When Mg2SiO4 (magnesium orthosilicate) [I-42d, tetragonal] is calculated with HSE06, the computed smallest direct gap is 6.439 eV. Experiment gives Mg2SiO4 (forsterite, Pnma) a band gap of 7.8 eV. When RbSnSb [R3m, rhombohedral] is calculated with PBEsol, the computed smallest direct gap is 0.334 eV. We ran SOGGA on CaGa2P2O7 [R32, rhombohedral] and found that its computed smallest direct gap is 3.481 eV. We ran GW (G0W0@HSE06) on B2NP [R3m, rhombohedral] ((10-10) in-plane biaxial strain of +4.5%, no out-of-plane cell relaxation) and found that its computed smallest direct gap is 2.044 eV. We ran LDA on SrCaNCl [R3m, rhombohedral] and found that its computed smallest direct gap is 1.991 eV. We ran HSE06 on β-lead dioxide [P42/mnm, tetragonal] and found that its computed smallest direct gap is 0.478 eV. We ran DSH on alpha-PbO2-type tin dioxide (shear strain of +3.6% between the [010] and [100] directions) and found that its computed smallest direct gap is 4.312 eV. As measured, SnO2 (Pbcn) has a band gap of 3.74 eV (film, optical transmission). When Bi2OSe2 [Cmc21, orthorhombic] is calculated with PBEsol+D3(BJ), the computed smallest direct gap is 1.133 eV. We ran r2SCAN+rVV10 on Sr3Sc2O6 [I4/mmm, tetragonal] (-2.4% (001) biaxial strain) and found that its computed smallest direct gap is 2.855 eV. We ran DD-r2SCANH on CsPbGaCl6 [P312, trigonal] and found that its computed smallest direct gap is 6.646 eV. When KTlO2 [P-3m1] is calculated with mBJ, the computed smallest direct gap is 2.305 eV. When KAuSe2 [P4/mbm, tetragonal] ((100) in-plane biaxial strain of -3%, no out-of-plane cell relaxation) is calculated with HISS, the computed smallest direct gap is 2.389 eV, the energy difference ΔE with respect to the unstrained lattice is 13.17 meV/atom and the half-trace of the in-plane stress tensor (compression negative) is -2.643 GPa. When ordered Mg0.6Hg0.4Te [R3m, rhombohedral] is calculated with LDA, the computed smallest direct gap is 0.485 eV. When Au2S (gold(I) sulfide) [Pn-3m, cubic] is calculated with GLLB-SC, the computed smallest direct gap is 3.381 eV. When Ga4P2AsSb [P3m1] (+1% uniaxial strain along [1-100]) is calculated with HSE06, the computed smallest direct gap is 0.223 eV. When RbC [P-62m, hexagonal] is calculated with DSH, the computed smallest direct gap is 6.855 eV. We ran evGW0@r2SCAN on PI3 (phosphorus triiodide) [P-1, triclinic] and found that its computed smallest direct gap is 3.628 eV. When cubic double perovskite strontium aluminum tantalate (at a pressure of 4 GPa) is calculated with LDA, the computed smallest direct gap is 3.680 eV. When Ge6SSeTe4 [P3m1, trigonal] is calculated with HISS, the computed smallest direct gap is 1.247 eV. We ran GW (G0W0@PBE) on γ-CuI [F-43m] (at 0.5 GPa) and found that its computed smallest direct gap is 2.178 eV. Measurements on CuI (F-43m) at ambient pressure find a band gap of 2.95 eV (298 K). We ran MN15 on InGaAl2N4 [P-42m, tetragonal] (+0.8% (110) biaxial strain) and found that its computed smallest direct gap is 4.693 eV. When CsLuCdBr6 [P312] is calculated with r2SCAN, the computed smallest direct gap is 4.025 eV. When TiPtSi [F-43m, cubic] is calculated with evGW@r2SCAN, the computed smallest direct gap is 2.479 eV. When ordered Rb0.5Na0.5Br [R-3m, rhombohedral] is calculated with evGW0@r2SCAN, the computed smallest direct gap is 7.220 eV. We ran r2SCANh on CdAs2 (cadmium diarsenide) [I4122, tetragonal] and found that its computed smallest direct gap is 1.603 eV. We ran LDA on Cd3Zn4Te7 [R3m] and found that its computed smallest direct gap is 0.815 eV. When GaAl7N8 [Cmmm] (+2% biaxial strain in the (001) plane) is calculated with mBJ, the computed smallest direct gap is 4.648 eV. We ran HSE06 on HgAlSeI [P3m1] and found that its computed smallest direct gap is 1.816 eV. When YInO2S [P4mm] is calculated with rSCAN, the computed smallest direct gap is 2.560 eV. When ScNbO4 [C2/m] is calculated with PBEsol, the computed smallest direct gap is 3.710 eV. In the lab, ScNbO4 (monoclinic wolframite-type, P2/c) shows a band gap of 4.8 eV (powder, UV-vis diffuse reflectance). When 3R-MoS2 [R3m] is calculated with HSE06+D3(BJ), the computed smallest direct gap is 2.171 eV. We ran evGW0@PBEsol on Cu3TaS3Te [R3m, rhombohedral] (remark: doubtful: the step to a band edge, which was taken from another method's bands, may not hold here) and found that its computed smallest direct gap is 3.159 eV.